DFT results

Compound, Space group, System, Theory, Remark, Result, experiment
Fe13Pt3, P4/mmm, on the lattice of Fe13Co3, AM05, -, net magnetic moment 2.0 μB/atom, -
BiSbSe3, -, "two-dimensional (2D) nanosheet, isotropic in-plane strain of +2.4%", HSE03, -, computed smallest direct gap 1.299 eV, -
LiCoOSe, R3m, at 6 GPa, PBEsol, -, volume 11 Å³/atom, -
MnNbP2, "P-3m1, No. 164", -, PET-OMat-S (machine-learned potential), -, elastic constant C44 169.2 GPa; Poisson's ratio (Hill average) 0.234; longitudinal speed of sound in a polycrystal 6.628 km/s; transverse speed of sound in a polycrystal 3.908 km/s; elastic Debye temperature 525.9 K, -
α-NaS, -, at p = 1 GPa, PET-OMAD-S (machine-learned potential), -, volume 21 Å³/atom, NaS (R-3m) at ambient pressure: volume 26.23 Å³/atom (diffraction)
Al2SeS, -, "two-dimensional (2D) nanosheet, constrained to the Ga2SeS lattice", PBE, -, hole mass (harmonic mean over directions) 2.264 m_e, -
HfCo2, Fd-3m, -, PBEsol, -, lowest optical phonon at the zone centre (negative if imaginary) 109.0 cm⁻¹, -
CsCl-type LiAg, "Pm-3m, No. 221", "uniaxial ε_[110] = +2%, ε⊥ = 0", vdW-DF-C09, without LO-TO splitting, highest zone-center phonon frequency 352 cm-1, -